Relaxed structures from a DFT study of Na on Dy's site in Dy2O3 (Ia-3)

They can include metastable forms and reference structures, such as a clean host or a free molecule. Learned potentials proposed many of the starting structures, and made any amorphous part.

A periodic cell (Dy31NaO48, charge -1, atomic moments summing to 0.8 μB), relaxed in r2SCAN:
80
Lattice="0 0 -10.5989 0 10.5989 0 10.5989 0 0" pbc="T T T"
Dy 5.285 0.004 -10.581
Dy 2.654 2.986 -10.596
Dy 2.62 8.298 -10.593
Dy 0.02 10.596 -10.585
O 3.903 1.444 -9.673
O 6.795 3.93 -9.564
O 1.493 6.646 -9.564
O 9.087 9.224 -9.563
O 4.323 8.991 -9.294
O 9.557 1.499 -9.23
O 1.041 3.8 -9.228
O 6.346 6.795 -9.225
O 1.322 9.48 -9.18
O 6.692 1.035 -9.106
O 3.922 4.273 -9.106
O 9.219 6.337 -9.11
Dy 5.282 2.625 -8.327
Dy 0.007 7.953 -8.296
Dy 8.302 0 -7.951
Dy 2.303 5.298 -7.951
Na 2.914 0.005 -7.947
Dy 7.599 5.301 -7.949
Dy 0.009 2.642 -7.603
Dy 5.284 7.972 -7.569
O 9.221 4.267 -6.795
O 3.921 6.325 -6.795
O 6.692 9.565 -6.799
O 1.321 1.118 -6.729
O 6.351 3.809 -6.679
O 1.042 6.798 -6.674
O 9.558 9.101 -6.675
O 4.335 1.612 -6.602
O 9.081 1.377 -6.344
O 1.494 3.953 -6.336
O 6.794 6.671 -6.338
O 3.906 9.155 -6.23
Dy 0.021 0.009 -5.322
Dy 5.284 0.003 -5.326
Dy 2.624 2.296 -5.317
Dy 7.944 2.994 -5.299
Dy 5.288 5.291 -5.304
Dy 10.597 5.305 -5.302
Dy 2.655 7.612 -5.304
Dy 7.947 8.302 -5.3
O 3.795 3.928 -4.253
O 9.094 6.672 -4.257
O 1.489 9.223 -4.26
O 6.801 1.384 -4.244
O 1.033 1.486 -3.9
O 9.552 3.805 -3.927
O 4.253 6.784 -3.925
O 6.348 9.104 -3.925
O 3.919 1.044 -3.802
O 6.666 4.257 -3.803
O 1.363 6.341 -3.799
O 9.221 9.555 -3.807
Dy 5.292 2.642 -2.995
Dy 10.594 7.956 -3.001
Dy 2.302 -0.001 -2.654
Dy 7.604 0 -2.652
Dy 2.99 5.299 -2.651
Dy 8.288 5.299 -2.653
Dy 10.594 2.642 -2.303
Dy 5.29 7.955 -2.312
O 9.222 1.042 -1.496
O 1.363 4.255 -1.505
O 6.667 6.343 -1.5
O 3.919 9.553 -1.5
O 6.349 1.495 -1.38
O 4.252 3.812 -1.379
O 9.551 6.793 -1.376
O 1.032 9.113 -1.403
O 6.799 9.215 -1.06
O 1.491 1.375 -1.047
O 9.094 3.927 -1.047
O 3.798 6.67 -1.049
Dy 7.947 2.299 -0.004
Dy 5.288 5.304 0
Dy 10.597 5.292 -0.002
Dy 7.945 7.606 -0.008

A periodic cell (Dy31NaO48, charge +1, atomic moments summing to 0.9 μB), relaxed in r2SCAN with forces of up to 1.04 eV/Å left:
80
Lattice="0 0 -10.5989 0 10.5989 0 10.5989 0 0" pbc="T T T"
Dy 5.316 5.293 -10.59
Dy 7.942 7.613 -10.595
Dy 5.275 10.59 -10.573
O 3.899 1.453 -9.703
O 6.773 3.919 -9.561
O 1.472 6.804 -9.499
O 9.218 9.223 -9.537
O 9.51 1.54 -9.274
O 1.036 3.852 -9.259
O 4.233 9.003 -9.301
O 6.353 6.794 -9.226
O 6.683 1.023 -9.095
O 3.909 4.284 -9.117
O 9.219 6.319 -9.077
O 1.014 10.169 -8.463
Dy 5.25 2.613 -8.304
Dy 10.505 7.834 -8.197
Dy 2.311 5.299 -7.951
Dy 7.553 5.296 -7.951
Na 3.291 10.593 -7.954
Dy 8.305 10.596 -7.951
Dy 10.502 2.763 -7.707
Dy 5.248 7.98 -7.598
O 1.035 0.482 -7.405
O 9.217 4.279 -6.818
O 3.91 6.309 -6.785
O 6.684 9.568 -6.812
O 6.352 3.799 -6.677
O 4.231 1.589 -6.605
O 1.035 6.744 -6.642
O 9.513 9.055 -6.629
O 9.214 1.369 -6.364
O 1.471 3.793 -6.406
O 6.774 6.674 -6.343
O 3.897 9.14 -6.2
Dy 5.276 0.002 -5.335
Dy 7.941 2.982 -5.31
Dy 0.008 5.277 -5.27
Dy 5.316 5.3 -5.314
Dy 2.681 7.602 -5.284
Dy 7.905 8.261 -5.29
Dy 2.76 2.381 -5.232
Dy 10.527 10.495 -5.202
O 6.829 1.375 -4.265
O 3.816 3.934 -4.244
O 9.127 6.664 -4.247
O 1.478 9.207 -4.208
O 1.056 1.476 -4.044
O 9.547 3.795 -3.943
O 4.272 6.771 -3.917
O 6.353 9.117 -3.926
O 3.945 1.069 -3.763
O 6.691 4.248 -3.816
O 1.368 6.323 -3.776
O 9.229 9.531 -3.77
Dy 5.34 2.644 -2.97
Dy 0.011 7.919 -2.95
Dy 2.337 0 -2.651
Dy 3.012 5.294 -2.653
Dy 8.288 5.297 -2.653
Dy 7.578 10.596 -2.652
Dy 0.013 2.676 -2.352
Dy 5.343 7.948 -2.337
O 9.229 1.063 -1.533
O 1.366 4.273 -1.525
O 6.691 6.344 -1.488
O 3.944 9.522 -1.545
O 6.353 1.478 -1.381
O 4.274 3.822 -1.387
O 9.547 6.798 -1.359
O 1.059 9.118 -1.258
O 1.477 1.388 -1.092
O 9.126 3.93 -1.056
O 3.818 6.657 -1.064
O 6.83 9.218 -1.041
Dy 10.526 0.101 -0.099
Dy 2.764 8.209 -0.076
Dy 7.903 2.333 -0.015
Dy 2.683 2.993 -0.021
Dy 0.006 5.317 -0.03

A periodic cell (Dy31NaO48, charge +1, atomic moments summing to 0.9 μB), relaxed in r2SCAN with forces of up to 0.71 eV/Å left:
80
Lattice="0 0 -10.5989 0 10.5989 0 10.5989 0 0" pbc="T T T"
Dy 5.308 0.015 -10.593
Dy 2.677 2.979 -10.571
Dy 0.017 5.261 -10.563
Dy 5.344 5.261 -10.597
Dy 7.963 7.627 -10.553
Dy 7.945 2.32 -10.52
Dy 2.826 8.208 -10.406
Na 0.095 0.142 -10.25
O 1.514 6.618 -9.564
O 3.808 1.349 -9.544
O 6.823 3.89 -9.541
O 9.023 9.16 -9.434
O 1.069 3.784 -9.21
O 6.349 6.759 -9.208
O 4.365 9.072 -9.195
O 6.634 1.012 -9.107
O 9.422 1.618 -9.13
O 3.959 4.247 -9.085
O 9.235 6.294 -9.116
O 1.494 9.403 -9.108
Dy 5.303 2.629 -8.27
Dy 0 7.965 -8.313
Dy 8.311 -0.001 -7.962
Dy 2.324 5.288 -7.936
Dy 7.633 5.27 -7.94
Dy 2.983 10.574 -7.949
Dy 10.595 2.633 -7.602
Dy 5.341 7.913 -7.565
O 1.384 1.011 -6.81
O 9.24 4.242 -6.774
O 3.939 6.336 -6.764
O 6.685 9.538 -6.779
O 4.271 1.474 -6.676
O 6.359 3.778 -6.656
O 1.062 6.795 -6.658
O 9.602 9.098 -6.636
O 9.146 1.353 -6.274
O 1.523 3.93 -6.339
O 6.825 6.641 -6.331
O 3.79 9.214 -6.322
Dy 0.021 0.006 -5.295
Dy 2.688 2.334 -5.343
Dy 7.979 2.971 -5.29
Dy 0.028 5.271 -5.324
Dy 5.319 5.278 -5.289
Dy 2.652 7.6 -5.272
Dy 7.944 8.283 -5.348
Dy 5.305 10.589 -5.333
O 6.797 1.342 -4.262
O 3.842 3.909 -4.241
O 9.119 6.665 -4.246
O 1.478 9.195 -4.061
O 1.117 1.558 -3.993
O 9.589 3.801 -3.92
O 4.253 6.767 -3.914
O 6.306 9.067 -3.934
O 3.967 1.044 -3.794
O 6.711 4.241 -3.787
O 1.362 6.322 -3.785
O 9.166 9.514 -3.845
Dy 10.494 7.858 -3.082
Dy 5.346 2.65 -2.984
Dy 2.376 0.121 -2.696
Dy 7.508 10.499 -2.711
Dy 3.018 5.274 -2.641
Dy 8.309 5.255 -2.627
Dy 0.126 2.695 -2.34
Dy 5.275 7.899 -2.288
O 10.358 10.541 -1.93
O 9.344 0.911 -1.636
O 1.403 4.267 -1.488
O 6.698 6.321 -1.501
O 6.437 1.451 -1.39
O 4.291 3.767 -1.363
O 9.632 6.84 -1.352
O 3.752 9.471 -1.433
O 1.608 1.417 -1.113
O 9.141 3.842 -1.071
O 6.729 9.194 -1.063
O 3.844 6.617 -1.016

A periodic cell (Dy63NaO96, charge -2), relaxed in r2SCAN:
160
Lattice="-10.5989 -10.5989 0 -10.5989 0 -10.5989 0 -10.5989 -10.5989" pbc="T T T"
Na -10.598 -10.596 -21.194
O -12.203 -12.053 -20.035
O -14.858 -14.409 -19.824
O -17.254 -16.932 -19.688
Dy -13.587 -15.897 -18.551
Dy -12.884 -10.584 -18.587
Dy -15.881 -13.24 -18.205
Dy -10.615 -7.964 -18.222
O -17.259 -14.848 -17.389
O -14.523 -11.637 -17.382
O -9.217 -9.542 -17.385
O -16.932 -19.687 -17.255
O -14.848 -17.389 -17.259
O -11.622 -12.09 -17.237
O -19.687 -17.255 -16.932
O -14.391 -14.521 -16.939
O -12.077 -9.222 -16.892
Dy -13.24 -18.205 -15.881
Dy -15.89 -15.89 -15.89
Dy -18.551 -13.587 -15.898
Dy -13.239 -12.891 -15.902
Dy -10.592 -10.592 -15.906
Dy -7.948 -8.284 -15.902
O -14.409 -19.823 -14.859
O -12.091 -14.519 -14.85
O -17.389 -17.259 -14.848
O -9.092 -11.972 -14.846
O -14.408 -9.225 -14.849
O -11.637 -17.382 -14.523
O -16.939 -14.392 -14.521
O -14.85 -12.091 -14.518
O -9.543 -9.097 -14.518
O -11.645 -6.798 -14.526
O -14.521 -16.939 -14.392
O -19.824 -14.859 -14.409
O -9.224 -14.849 -14.408
O -11.965 -11.638 -14.388
O -6.672 -9.552 -14.401
Dy -15.897 -18.551 -13.587
Dy -10.597 -13.248 -13.592
Dy -18.205 -15.881 -13.24
Dy -12.89 -15.902 -13.239
Dy -13.592 -10.598 -13.247
Dy -8.287 -10.598 -13.25
Dy -2.976 -10.583 -13.235
Dy -12.913 -5.295 -13.25
Dy -10.584 -18.587 -12.884
Dy -15.902 -13.239 -12.89
Dy -5.295 -13.249 -12.914
Dy -10.599 -7.948 -12.91
O -12.053 -20.035 -12.203
O -9.222 -16.892 -12.077
O -14.518 -14.85 -12.091
O -20.035 -12.204 -12.054
O -6.68 -11.654 -12.1
O -17.237 -11.622 -12.09
O -11.969 -9.555 -12.093
O -9.225 -6.352 -12.105
O -11.637 -14.388 -11.966
O -9.555 -12.093 -11.97
O -14.846 -9.092 -11.972
O -4.306 -9.121 -11.975
O -6.348 -6.79 -11.974
O -11.656 -3.813 -11.981
O -3.813 -11.981 -11.656
O -12.1 -6.68 -11.655
O -12.089 -17.237 -11.622
O -17.382 -14.523 -11.637
O -6.797 -14.525 -11.645
O -14.388 -11.966 -11.637
O -9.104 -9.228 -11.643
Dy -7.963 -18.222 -10.615
Dy -10.592 -15.906 -10.592
Dy -13.247 -13.592 -10.597
Dy -18.587 -12.884 -10.584
Dy -7.947 -12.91 -10.599
Dy -15.906 -10.592 -10.592
Dy -10.598 -10.599 -10.6
Dy -5.291 -10.605 -10.605
Dy -13.249 -8.288 -10.598
Dy -2.61 -8.315 -10.614
Dy -7.95 -7.605 -10.601
Dy -10.605 -5.291 -10.605
Dy -5.298 -5.3 -10.6
Dy -13.234 -2.976 -10.583
O -12.092 -11.969 -9.556
O -6.809 -9.232 -9.559
O -14.399 -6.672 -9.552
O -3.815 -6.675 -9.56
O -9.108 -3.96 -9.575
O -9.097 -14.517 -9.543
O -17.384 -9.217 -9.542
O -9.542 -17.385 -9.217
O -14.849 -14.408 -9.225
O -16.892 -12.077 -9.222
O -6.351 -12.105 -9.225
O -11.641 -9.105 -9.228
O -9.559 -6.809 -9.232
O -11.972 -14.846 -9.092
O -9.228 -11.642 -9.105
O -3.96 -9.575 -9.108
O -14.517 -9.543 -9.097
O -1.159 -8.999 -9.147
O -6.678 -6.347 -9.107
O -11.975 -4.306 -9.121
O -9.147 -1.16 -8.998
Dy -10.598 -13.249 -8.288
Dy -5.295 -7.959 -8.306
Dy -15.902 -7.948 -8.284
Dy -10.614 -2.61 -8.314
Dy -18.222 -10.615 -7.964
Dy -8.306 -5.295 -7.959
Dy -2.993 -5.317 -7.957
Dy -8.284 -15.902 -7.949
Dy -12.909 -10.599 -7.948
Dy -7.605 -10.6 -7.95
Dy -10.6 -7.95 -7.606
Dy -5.301 -2.647 -7.611
O -14.525 -11.646 -6.798
O -9.232 -9.56 -6.809
O -11.973 -6.348 -6.79
O -1.374 -6.34 -6.79
O -6.677 -4.259 -6.806
O -9.552 -14.4 -6.673
O -11.654 -12.1 -6.68
O -6.347 -9.107 -6.678
O -4.259 -6.806 -6.677
O -9.56 -3.815 -6.675
O -12.105 -9.225 -6.352
O -6.79 -11.974 -6.348
O -9.106 -6.678 -6.348
O -3.808 -3.938 -6.35
O -6.789 -1.374 -6.34
Dy -13.25 -12.913 -5.296
Dy -10.605 -10.605 -5.291
Dy -5.3 -10.6 -5.298
Dy -7.959 -8.307 -5.295
Dy -2.647 -7.611 -5.3
Dy -10.598 -5.299 -5.3
Dy -5.307 -5.307 -5.307
Dy 0 -5.3 -5.301
Dy -7.957 -2.992 -5.317
Dy -5.299 0 -5.301
O -9.121 -11.975 -4.307
O -6.806 -6.677 -4.259
O -1.511 -3.944 -4.267
O -9.575 -9.108 -3.96
O -6.349 -3.808 -3.938
O -4.266 -1.51 -3.944
O -11.981 -11.656 -3.813
O -6.675 -9.56 -3.815
O -3.938 -6.35 -3.808
Dy -10.583 -13.235 -2.977
Dy -5.317 -7.958 -2.993
Dy -8.314 -10.614 -2.61
Dy -7.611 -5.3 -2.647
O -3.943 -4.266 -1.511
O -6.339 -6.789 -1.374
O -8.998 -9.147 -1.16
Dy -5.299 -5.3 -0.001

A periodic cell (Dy63NaO96), relaxed in r2SCAN:
160
Lattice="-10.5989 -10.5989 0 -10.5989 0 -10.5989 0 -10.5989 -10.5989" pbc="T T T"
O -12.24 -12.026 -20.047
O -14.863 -14.404 -19.812
O -17.255 -16.919 -19.674
Dy -12.922 -10.563 -18.588
Dy -13.59 -15.902 -18.549
Dy -15.903 -13.241 -18.194
Dy -10.642 -7.947 -18.237
O -9.237 -9.622 -17.5
O -17.281 -14.831 -17.363
O -14.541 -11.63 -17.382
O -16.963 -19.736 -17.331
O -14.849 -17.404 -17.272
O -11.596 -12.096 -17.3
O -19.704 -17.277 -16.931
O -14.396 -14.527 -16.945
O -12.08 -9.222 -16.895
Dy -13.233 -18.205 -15.882
Dy -15.891 -15.901 -15.91
Dy -10.606 -15.87 -15.928
Dy -13.225 -12.89 -15.935
Dy -15.895 -10.593 -15.891
Dy -10.6 -10.61 -15.925
Dy -7.958 -8.303 -15.923
Dy -10.59 -5.319 -15.894
Dy -18.555 -13.575 -15.847
O -14.421 -19.832 -14.885
O -17.397 -17.296 -14.892
O -12.089 -14.504 -14.868
O -9.093 -11.967 -14.856
O -14.413 -9.219 -14.841
O -9.547 -9.091 -14.558
O -11.626 -17.361 -14.547
O -16.945 -14.424 -14.533
O -14.832 -12.097 -14.539
O -11.652 -6.787 -14.515
O -14.523 -16.943 -14.398
O -19.845 -14.861 -14.365
O -9.227 -14.843 -14.434
O -11.962 -11.634 -14.422
O -6.682 -9.566 -14.442
Dy -15.901 -18.571 -13.616
Dy -10.595 -13.243 -13.599
Dy -18.199 -15.95 -13.276
Dy -12.881 -15.888 -13.257
Dy -13.575 -10.596 -13.263
Dy -8.291 -10.603 -13.257
Dy -3.002 -10.572 -13.239
Dy -12.922 -5.317 -13.222
Dy -15.844 -13.278 -12.951
Dy -10.591 -18.531 -12.902
Dy -5.311 -13.242 -12.914
Dy -10.596 -7.96 -12.918
O -12.081 -19.983 -12.25
O -9.225 -16.858 -12.072
O -14.495 -14.855 -12.099
O -17.247 -11.721 -12.081
O -6.689 -11.647 -12.1
O -11.969 -9.553 -12.094
O -9.227 -6.355 -12.098
O -11.637 -14.371 -11.968
O -9.559 -12.089 -11.972
O -14.846 -9.103 -11.967
O -4.326 -9.124 -11.986
O -6.352 -6.833 -11.993
O -11.638 -3.804 -11.935
O -17.319 -14.616 -11.712
O -14.385 -11.971 -11.657
O -3.825 -11.973 -11.661
O -9.108 -9.23 -11.658
O -12.098 -17.214 -11.63
O -6.803 -14.514 -11.644
O -12.088 -6.678 -11.639
O -20.092 -12.031 -11.284
Na -10.82 -20.935 -10.637
Dy -7.97 -18.176 -10.612
Dy -15.848 -15.967 -10.63
Dy -10.601 -15.885 -10.588
Dy -5.311 -15.881 -10.598
Dy -13.242 -13.589 -10.592
Dy -18.295 -13.087 -10.554
Dy -7.957 -12.904 -10.592
Dy -15.86 -10.589 -10.615
Dy -10.596 -10.603 -10.597
Dy -5.312 -10.6 -10.598
Dy -13.233 -8.297 -10.591
Dy -2.654 -8.278 -10.635
Dy -7.947 -7.622 -10.599
Dy -10.586 -5.329 -10.59
Dy -13.278 -2.96 -10.582
O -9.338 -1.12 -9.777
O -17.357 -9.208 -9.584
O -14.396 -6.67 -9.564
O -9.066 -3.958 -9.553
O -9.102 -14.506 -9.519
O -12.095 -11.966 -9.535
O -6.824 -9.232 -9.538
O -3.807 -6.678 -9.544
O -9.55 -17.369 -9.209
O -14.884 -14.411 -9.239
O -16.922 -12.079 -9.189
O -6.363 -12.103 -9.209
O -11.638 -9.105 -9.211
O -1.216 -8.953 -9.151
O -9.551 -6.816 -9.219
O -11.983 -14.834 -9.082
O -9.236 -11.633 -9.097
O -14.511 -9.563 -9.101
O -3.984 -9.561 -9.114
O -6.667 -6.343 -9.124
O -11.956 -4.273 -9.099
Dy -10.665 -2.637 -8.417
Dy -10.597 -13.242 -8.269
Dy -5.306 -7.959 -8.287
Dy -15.877 -7.928 -8.315
Dy -18.143 -10.526 -7.979
Dy -8.289 -15.887 -7.933
Dy -12.887 -10.597 -7.927
Dy -7.615 -10.601 -7.935
Dy -8.287 -5.314 -7.942
Dy -2.993 -5.314 -7.949
Dy -10.59 -7.965 -7.586
Dy -5.275 -2.666 -7.585
O -14.513 -11.652 -6.792
O -9.228 -9.58 -6.76
O -11.974 -6.358 -6.808
O -1.377 -6.327 -6.777
O -6.664 -4.258 -6.8
O -6.35 -9.102 -6.653
O -4.258 -6.801 -6.666
O -9.559 -3.776 -6.725
O -9.554 -14.387 -6.63
O -11.628 -12.09 -6.639
O -6.811 -1.361 -6.388
O -6.824 -11.961 -6.301
O -12.071 -9.24 -6.301
O -9.102 -6.675 -6.337
O -3.789 -3.935 -6.333
Dy -13.249 -12.904 -5.292
Dy -7.954 -8.289 -5.282
Dy -2.648 -7.61 -5.295
Dy -5.304 -5.305 -5.292
Dy -7.965 -2.985 -5.324
Dy -5.298 -0.019 -5.301
Dy -10.589 -10.6 -5.233
O -6.792 -6.671 -4.247
O -1.469 -3.912 -4.209
O -9.116 -11.995 -4.016
O -4.274 -1.507 -3.953
O -9.541 -9.106 -3.929
O -6.354 -3.794 -3.943
O -11.981 -11.681 -3.771
O -6.673 -9.554 -3.757
O -3.926 -6.337 -3.796
Dy -10.678 -13.31 -2.972
Dy -5.301 -7.931 -2.976
Dy -7.615 -5.282 -2.652
Dy -8.241 -10.513 -2.551
O -3.941 -4.257 -1.505
O -6.339 -6.772 -1.37
O -9.024 -9.095 -1.144

A periodic cell (Dy31NaO48), relaxed in r2SCAN with forces of up to 0.15 eV/Å left:
80
Lattice="0 0 -10.5989 0 10.5989 0 10.5989 0 0" pbc="T T T"
Dy 2.681 3.008 -10.584
Dy 0.015 5.272 -10.574
Dy 5.334 5.285 -10.587
Dy 7.966 7.631 -10.562
Dy 7.926 2.346 -10.492
Dy 2.815 8.226 -10.404
Na 0.08 0.111 -10.317
O 1.512 6.622 -9.568
O 3.81 1.366 -9.534
O 6.816 3.904 -9.526
O 9.007 9.157 -9.431
O 1.062 3.795 -9.205
O 6.353 6.775 -9.208
O 4.363 9.087 -9.204
O 6.619 1.025 -9.103
O 9.423 1.621 -9.135
O 3.969 4.271 -9.059
O 9.228 6.295 -9.114
O 1.498 9.415 -9.074
Dy 5.288 2.639 -8.251
Dy 10.592 7.971 -8.315
Dy 8.299 0.002 -7.965
Dy 2.31 5.291 -7.924
Dy 7.629 5.283 -7.927
Dy 2.984 10.59 -7.937
Dy 10.586 2.65 -7.596
Dy 5.328 7.923 -7.567
O 1.382 1.038 -6.818
O 9.235 4.263 -6.757
O 3.931 6.338 -6.769
O 6.667 9.551 -6.782
O 4.265 1.488 -6.655
O 1.047 6.793 -6.66
O 9.585 9.103 -6.678
O 6.358 3.782 -6.646
O 9.125 1.372 -6.294
O 1.514 3.939 -6.317
O 6.796 6.635 -6.34
O 3.8 9.219 -6.331
Dy 7.941 8.287 -5.361
Dy 10.595 0.002 -5.311
Dy 2.666 2.323 -5.315
Dy 7.977 2.98 -5.277
Dy 0.024 5.3 -5.279
Dy 5.306 5.282 -5.283
Dy 2.633 7.607 -5.274
Dy 5.294 10.591 -5.298
O 6.798 1.35 -4.244
O 3.824 3.914 -4.231
O 9.1 6.685 -4.232
O 1.477 9.201 -4.185
O 1.071 1.535 -3.989
O 9.123 9.529 -3.961
O 9.585 3.807 -3.909
O 4.255 6.781 -3.913
O 6.316 9.078 -3.923
O 3.936 1.041 -3.786
O 6.694 4.244 -3.781
O 1.362 6.363 -3.768
Dy 5.324 2.642 -2.976
Dy 10.458 8.002 -3.045
Dy 2.286 0.096 -2.664
Dy 7.594 10.512 -2.702
Dy 3.001 5.299 -2.639
Dy 8.317 5.268 -2.631
Dy 0.127 2.648 -2.308
Dy 5.282 7.92 -2.289
O 0.004 10.022 -1.851
O 9.64 0.585 -1.79
O 1.396 4.3 -1.481
O 6.686 6.327 -1.501
O 6.472 1.467 -1.383
O 4.307 3.794 -1.356
O 9.598 6.809 -1.36
O 3.75 9.48 -1.436
O 1.694 1.517 -1.167
O 9.136 3.807 -1.07
O 6.734 9.209 -1.06
O 3.839 6.635 -1.007
Dy 5.302 0.03 -0.007

A periodic cell (Dy31NaO48), relaxed in HSE06 with forces of up to 0.46 eV/Å left:
80
Lattice="0 0 -10.5989 0 10.5989 0 10.5989 0 0" pbc="T T T"
Dy 0.007 5.279 -10.572
Dy 7.93 7.639 -10.573
Dy 2.894 8.099 -10.558
O 1.248 9.494 -9.791
O 3.805 1.375 -9.578
O 6.805 3.913 -9.559
O 1.538 6.661 -9.521
O 8.967 9.188 -9.445
O 1.057 3.803 -9.199
O 6.303 6.782 -9.23
O 4.25 9.099 -9.178
O 6.633 1.02 -9.113
O 9.41 1.635 -9.142
O 3.953 4.275 -9.095
O 9.233 6.344 -9.073
Dy 10.547 7.976 -8.406
Dy 5.314 2.648 -8.313
Dy 8.3 0.032 -7.965
Dy 3.032 0.054 -7.984
Dy 7.608 5.277 -7.954
Dy 2.319 5.294 -7.925
Dy 10.572 2.633 -7.611
Dy 5.32 7.937 -7.575
O 1.355 0.94 -6.875
O 9.222 4.258 -6.792
O 3.928 6.359 -6.773
O 6.673 9.555 -6.787
O 4.22 1.454 -6.724
O 6.345 3.776 -6.669
O 1.042 6.85 -6.69
O 9.628 9.1 -6.676
O 3.746 9.244 -6.358
O 9.141 1.354 -6.255
O 1.5 3.921 -6.322
O 6.825 6.657 -6.335
Dy 2.638 2.287 -5.316
Dy 7.972 2.985 -5.28
Dy 0 5.318 -5.327
Dy 5.307 5.286 -5.307
Dy 2.628 7.629 -5.271
Dy 7.984 8.306 -5.332
Dy 0.015 10.579 -5.258
Dy 5.298 10.579 -5.305
O 6.769 1.365 -4.283
O 3.805 3.894 -4.293
O 9.14 6.713 -4.215
O 1.064 1.499 -3.962
O 4.247 6.78 -3.955
O 6.349 9.079 -3.974
O 1.498 9.204 -4.019
O 9.57 3.842 -3.941
O 3.916 1.024 -3.799
O 6.68 4.259 -3.789
O 1.352 6.352 -3.792
O 9.237 9.521 -3.782
Dy 5.301 2.637 -3.008
Dy 10.54 7.9 -2.956
Dy 7.613 0.02 -2.661
Dy 2.988 5.258 -2.687
Dy 2.358 0.079 -2.555
Dy 8.312 5.292 -2.635
Dy 5.341 7.92 -2.362
Dy 0.011 2.654 -2.316
O 9.134 1.192 -1.651
O 1.369 4.326 -1.481
O 6.694 6.338 -1.513
O 3.929 9.468 -1.493
O 6.283 1.471 -1.385
O 4.254 3.776 -1.396
O 9.574 6.826 -1.322
O 1.56 1.485 -1.145
O 3.872 6.581 -1.121
O 6.79 9.221 -1.079
O 9.104 3.969 -1.023
O 1.09 9.178 -0.673
Na 10.374 0.266 -0.038
Dy 7.962 2.298 -0.031
Dy 2.631 3.002 -0.012
Dy 5.346 5.237 -0.036
Dy 5.322 10.597 -0.015

A periodic cell (Dy31NaO48, charge -2), relaxed in HSE06 with forces of up to 0.10 eV/Å left:
80
Lattice="0 0 -10.5989 0 10.5989 0 10.5989 0 0" pbc="T T T"
Na 0.006 0.011 -10.588
Dy 7.964 7.623 -10.586
Dy 2.609 8.312 -10.586
O 6.79 3.921 -9.566
O 1.495 6.648 -9.565
O 3.8 1.375 -9.549
O 9 9.157 -9.454
O 9.453 1.595 -9.162
O 1.051 3.8 -9.226
O 6.342 6.786 -9.228
O 4.295 9.109 -9.225
O 6.647 1.036 -9.104
O 3.937 4.262 -9.094
O 9.222 6.302 -9.111
O 1.438 9.457 -9.008
Dy 5.3 2.642 -8.298
Dy 10.584 7.99 -8.316
Dy 8.312 0.015 -7.991
Dy 2.302 5.301 -7.96
Dy 7.609 5.281 -7.965
Dy 2.974 10.583 -7.966
Dy 10.58 2.634 -7.626
Dy 5.316 7.961 -7.613
O 1.373 1.053 -6.8
O 9.223 4.255 -6.789
O 3.935 6.345 -6.807
O 6.675 9.563 -6.792
O 4.262 1.508 -6.663
O 6.345 3.793 -6.665
O 1.034 6.789 -6.679
O 9.563 9.102 -6.65
O 9.106 1.376 -6.304
O 1.506 3.938 -6.339
O 6.804 6.663 -6.349
O 3.812 9.224 -6.346
Dy 5.297 -0.001 -5.302
Dy 10.597 0.001 -5.3
Dy 2.642 2.302 -5.301
Dy 7.961 2.988 -5.281
Dy 5.298 5.298 -5.302
Dy 10.596 5.299 -5.303
Dy 2.636 7.61 -5.321
Dy 7.956 8.296 -5.303
O 6.784 1.373 -4.258
O 3.791 3.936 -4.255
O 9.089 6.659 -4.265
O 1.489 9.222 -4.301
O 1.035 1.498 -3.952
O 9.563 3.809 -3.925
O 4.252 6.804 -3.939
O 6.334 9.09 -3.941
O 3.92 1.036 -3.81
O 6.66 4.253 -3.796
O 1.371 6.343 -3.817
O 9.222 9.545 -3.804
Dy 5.282 2.638 -2.992
Dy 0.014 7.964 -2.978
Dy 7.624 0.015 -2.637
Dy 2.986 5.32 -2.639
Dy 8.294 5.295 -2.645
Dy 2.283 10.582 -2.612
Dy 0.01 2.607 -2.289
Dy 5.295 7.957 -2.307
O 9.156 1.145 -1.599
O 1.375 4.294 -1.495
O 6.659 6.336 -1.511
O 3.951 9.565 -1.498
O 6.299 1.489 -1.379
O 4.253 3.812 -1.378
O 9.545 6.796 -1.379
O 1.149 8.996 -1.447
O 1.593 1.44 -1.146
O 6.796 9.223 -1.056
O 9.102 3.951 -1.036
O 3.809 6.677 -1.037
Dy 5.299 0 -0.002
Dy 7.988 2.284 -0.02
Dy 2.633 2.977 -0.017
Dy 0 5.299 -0.003
Dy 5.299 5.298 -0.003
